Computed values

Task: estimate the r2SCAN result for the cesium sodium titanium chloride Cs₂NaTiCl₆ [Fm-3m, #225] (under 3 GPa).
Answer: lattice parameter along the a axis 10.07 Å, density 3.568 g/cc, average nearest-neighbor distance ⟨d_NN⟩ 2.656 Å, shortest center-to-vertex distance in the Ti coordination polyhedron 2.399 Å, longest Ti–X distance (X = first-shell neighbor) 2.399 Å and (V − V_0)/V_0 -9.176 %
Experimentally, Cs2NaTiCl6 (Fm-3m) at ambient pressure has a = 10.394 Å (X-ray powder diffraction).

Task: estimate the HSE06 result for the scandium titanium oxide Sc₂Ti₂O₇ [Fd-3m, #227].
Answer: lattice parameter along the a axis 9.788 Å, density 4.216 g/cc, average nearest-neighbor distance ⟨d_NN⟩ 1.979 Å, shortest center-to-vertex distance in the Sc coordination polyhedron 2.119 Å and longest Sc–X distance (X = first-shell neighbor) 2.357 Å

Task: estimate the PBEsol result for the scandium lead tantalum oxide ScPb₂TaO₆ [I4/m, #87].
Answer: lattice parameter along the a axis 5.680 Å, unit-cell parameter c 8.172 Å, density 9.277 g/cc and average nearest-neighbor distance ⟨d_NN⟩ 2.127 Å

Task: estimate the rev-vdW-DF2 result for TiPtO4 [Imm2].
Answer: lattice parameter along the a axis 6.486 Å, lattice parameter b 6.523 Å, unit-cell parameter c 12.30 Å, density 7.838 g/cc, average nearest-neighbor distance ⟨d_NN⟩ 1.964 Å and shortest Pt–X distance (X any atom) 1.997 Å

Task: estimate the PBEsol result for Co₆SnTeSe [I4mm, #107] (FM).
Answer: lattice parameter along the a axis 3.695 Å, unit-cell parameter c 18.06 Å, density 9.143 g/cc and average nearest-neighbor distance ⟨d_NN⟩ 2.432 Å

Q: What does r2SCAN+rVV10 give for stannous sulfide (SnS) [P2₁/m, #11] (+1% equibiaxial strain in (001))?
A: The lattice parameter along the a axis is 4.296 Å, the lattice parameter b is 4.056 Å, the unit-cell parameter c is 5.946 Å, the density is 5.090 g/cc, the average nearest-neighbor distance ⟨d_NN⟩ is 2.628 Å and the shortest center-to-vertex distance in the Sn coordination polyhedron is 2.628 Å.
In the lab, unstrained SnS (orthorhombic, Pnma) shows a density of 5.08 g/cm³.

Task: estimate the HSE06 result for MgZn₅Se₂Te₄ [P3m1, #156] (-2.4% equibiaxial strain in (0001)).
Answer: lattice parameter along the a axis 4.162 Å, unit-cell parameter c 21.41 Å, density 5.269 g/cc, average nearest-neighbor distance ⟨d_NN⟩ 2.562 Å, shortest center-to-vertex distance in the Se coordination polyhedron 2.464 Å and longest Se–X distance (X = first-shell neighbor) 2.522 Å

Q: What does r2SCAN give for Pb₃SeTe₂ [Cmmm, #65] (under 6 GPa)?
A: The lattice parameter along the a axis is 5.421 Å, the lattice parameter b is 16.09 Å, the unit-cell parameter c is 3.732 Å, the density is 9.750 g/cc, the average nearest-neighbor distance ⟨d_NN⟩ is 3.201 Å and the shortest center-to-vertex distance in the Pb coordination polyhedron is 3.127 Å.

Q: What does HSE06 give for CaCu₂GeS₄ [I-42m, #121]?
A: The lattice parameter along the a axis is 5.911 Å, the unit-cell parameter c is 9.531 Å, the density is 3.670 g/cc and the average nearest-neighbor distance ⟨d_NN⟩ is 2.319 Å.

Q: What does r2SCAN give for the silver copper oxide Ag₂Cu₂O₃ [I4₁/amd, #141]?
A: The lattice parameter along the a axis is 5.885 Å, the unit-cell parameter c is 10.72 Å, the density is 6.994 g/cc, the average nearest-neighbor distance ⟨d_NN⟩ is 1.969 Å, the shortest center-to-vertex distance in the O coordination polyhedron is 1.912 Å and the longest O–X distance (X = first-shell neighbor) is 2.072 Å.
Experiment gives it a = 5.886, c = 10.687 Å (powder X-ray diffraction).

Q: What does HSE06 give for the sodium gallium chromium oxide NaGaCr₂O₈ [C2/m, #12]?
A: The lattice parameter along the a axis is 8.576 Å, the lattice parameter b is 5.447 Å, the unit-cell parameter c is 6.952 Å, the density is 3.321 g/cc, the average nearest-neighbor distance ⟨d_NN⟩ is 1.719 Å and the lattice angle β of the conventional cell is 89.89 °.

Q: What does HSE06+D3 give for C₂₀H₂₀S₂ [P-1, #2]?
A: The lattice parameter along the a axis is 4.625 Å, the lattice parameter b is 7.362 Å, the unit-cell parameter c is 12.29 Å, the density is 1.332 g/cc, the average nearest-neighbor distance ⟨d_NN⟩ is 1.176 Å and the shortest center-to-vertex distance in the C coordination polyhedron is 1.083 Å.